First-principles data

cubic nickel (Fm-3m, cubic) / DFT (PBEsol) / mean atomic volume: 10.4 A^3/atom [measured: volume 10.94 Å³/atom (293 K, diffraction)]
monoclinic SrHf5 (P2/m, monoclinic) / r2SCAN meta-GGA / enthalpy of formation: 0.40 eV atom⁻¹